GFN1-xTB (tight binding) predicts that trigonal ordered Ge0.4Si0.6C (P3m1) ((0001)-plane biaxial strain: +1.5%) has an E_strained − E_unstrained of 7.182 meV atom⁻¹ and a half-trace of the in-plane stress tensor (compression negative) of 6.386 GPa. MACE-MPA-0 (machine-learned potential) gives HfZr2TiSi8 (Amm2) a ΔEf of -0.61 eV/atom. r²SCAN gives monoclinic Ge2Bi2SeTe4 (Cm) an atomic volume of 32.7 Å³ per atom. PET-OMat-S (machine-learned potential) predicts that orthorhombic PtNiGeSi (Pmn21) ((001)-plane biaxial strain: +2.4%) has an E_strained − E_unstrained of 9.828 meV atom⁻¹ and a half-trace of the in-plane stress tensor (compression negative) of 4.259 GPa. GGA-PBEsol predicts that tetragonal RuWO5 (ruthenium tungsten oxide) (I4mm) (P = 1.5 GPa) has a total magnetic moment per atom of 0.11 μB/atom. LDA predicts that rhombohedral Na2TaNbO6 (sodium tantalum niobium oxide) (R3) has an atomic volume of 11.5 Å³ per atom. GGA-PBE predicts that tetragonal intermetallic AuIn (P4/mmm) (+3% strain along [001], no Poisson relaxation) (remark: without LO-TO splitting) has a highest optical phonon frequency at Γ of 74 cm^-1. PET-MAD-S 1.6 (machine-learned potential) predicts that Ge2SiN4 (Cc) (+1.5% biaxial strain in the (100) plane) has an E_strained − E_unstrained of 6.559 meV atom⁻¹ and a half-trace of the in-plane stress tensor (compression negative) of 6.544 GPa. GGA-PBEsol gives MoIrCoNi (Pmmm) a lattice parameter along the a axis of 3.631 Å, a b lattice parameter of 3.635 Å, a c lattice constant of 3.751 Å, a crystallographic density Dx of 13.61 g/cc, an average nearest-neighbor distance of 2.569 Å and a minimum first-shell distance around Ir of 2.569 Å. PET-MAD-S 1.6 (machine-learned potential) gives CuAu-ordered InGaP2 (P-4m2) an atomic volume of 22.9 Å³ per atom. SevenNet-0 (machine-learned potential) gives Pb2HfTiO6 (Fm-3m) (-2.4% uniaxial strain along [110]) an atomic volume of 13.3 Å³ per atom. PBE+D3(BJ) predicts that trigonal HfZrSn2S8 (hafnium zirconium tin sulfide) (P3m1) ((0001)-plane biaxial strain: -0.8%) has an atomic volume of 22.1 Å³ per atom. LDA gives tetragonal intermetallic MnCuInAl (P4mm) a D(E) averaged from about 0.2 eV below to about 0.2 eV above EF of 0.436 states/eV per atom, a mean magnitude of the group velocity on the Fermi surface of 3.984 10⁵ m/s, a spin polarization around the Fermi energy of 1.91 % and a largest local spin magnetic moment μ_spin of 2.454 μB. GGA-PBE gives orthorhombic intermetallic VNiCd (Amm2) a lattice parameter along the a axis of 8.721 Å, a b lattice parameter of 5.229 Å and a c lattice constant of 8.530 Å. AM05 gives FePtNi2 (P-6m2) (+1.2% uniaxial strain along [1-100]) a total magnetic moment per atom of 1.06 μB/atom. TPSS predicts that orthorhombic CuAlSiO4 (I212121) (P = 3 GPa) has an average electron effective mass of 0.46 m0. PET-MAD-S 1.6 (machine-learned potential) gives trigonal Sn2GeSeTe2 (P-3m1) (remark: without LO-TO splitting) a highest optical phonon frequency at Γ of 153 cm^-1. rev-vdW-DF2 predicts that hexagonal CrTaS4 (chromium tantalum sulfide) (P-6m2) (using the CrTaSe4 cell parameters) has a total magnetic moment per atom of 0.02 μB/atom. AM05 predicts that orthorhombic AsNbSe4 (Cmmm) has a calculated band gap Eg of 0.00 eV. GGA-PBEsol predicts that LiCaGaP2 (I-4m2) has a frequency of the lowest Γ-point optical mode (negative values denote imaginary frequencies) of 86.62 cm^-1. r²SCAN predicts that hexagonal intermetallic TaWCo6 (P-6m2) ((11-20)-plane biaxial strain: +1.5%) has a calculated band gap Eg of 0.00 eV. PBE+U predicts that monoclinic Cs2MnVF8 (cesium manganese vanadium fluoride) (P2/c) has a total magnetic moment per atom of 0.50 μB/atom. GGA-PBE predicts that rhombohedral intermetallic NiFe (R-3m) has a D(E) averaged from about 0.2 eV below to about 0.2 eV above EF of 0.898 states/eV per atom, a mean magnitude of the group velocity on the Fermi surface of 3.466 10⁵ m/s, a spin polarization around the Fermi energy of -46.25 % and a largest local spin magnetic moment μ_spin of 2.417 μB. When NiFe (alloy, Fm-3m) is measured, the ordered moment is 2.6 μB (for Fe, neutron diffuse scattering). LDA (VWN) predicts that trigonal intermetallic MoIr (P-3m1) has a D(E) averaged from about 0.2 eV below to about 0.2 eV above EF of 0.801 states/eV per atom and a mean magnitude of the group velocity on the Fermi surface of 4.853 10⁵ m/s. GGA-PBE gives tetragonal HfO2 an average electronic part of the relative permittivity of 4.970, a n_avg (long-wavelength limit, mean over directions) of 2.229, a refractive index difference ne − no of -0.099 and a frequency of the lowest Γ-point optical mode (negative values denote imaginary frequencies) of -32.41 cm^-1. In the lab, HfO2 (phase not stated) shows an electronic permittivity of 4 (refractive index squared) and a refractive index of 1.95 (infrared). MACE-MPA-0 (machine-learned potential) predicts that cubic KBaPbNbO6 (F-43m) (remark: without LO-TO splitting) has a highest optical phonon frequency at Γ of 730 cm^-1. GGA-PBE gives Fe4O3F5 (Amm2) (-2.25% uniaxial strain along [010]) a lattice parameter along the a axis of 6.112 Å, a b lattice parameter of 6.929 Å, a c lattice constant of 6.385 Å, a crystallographic density Dx of 4.499 g/cc, an average nearest-neighbor distance of 1.949 Å and a minimum first-shell distance around F of 2.024 Å. GFN1-xTB (tight binding) predicts that monoclinic InGaPAs (C2) (C2 atomic arrangement) has an atomic volume of 24.4 Å³ per atom. GGA-PBEsol predicts that rhombohedral AlInO3 (aluminum indium oxide) (R3c) has an average electron effective mass of 0.28 m0. GGA-PBEsol gives tetragonal SnHgS2 (tin mercury sulfide) (P-4m2) an atomic volume of 29.1 Å³ per atom. GGA-PBE predicts that rhombohedral InGaAl2O6 (indium gallium aluminum oxide) (R3) ((0001)-plane biaxial strain: +2%) has an atomic volume of 10.4 Å³ per atom. GGA-PBEsol predicts that rhombohedral intermetallic W3Mo3Co7 (R3m) (uniaxial strain ε = +1% along [0001]) has a D(E) averaged from about 0.4 eV below to about 0.4 eV above EF of 1.144 states/eV per atom, a spin polarization around the Fermi energy of -5.13 %, a largest local spin magnetic moment μ_spin of 0.921 μB, an E_strained − E_unstrained of 1.850 meV atom⁻¹ and a uniaxial normal stress (compression negative) of 4.829 GPa.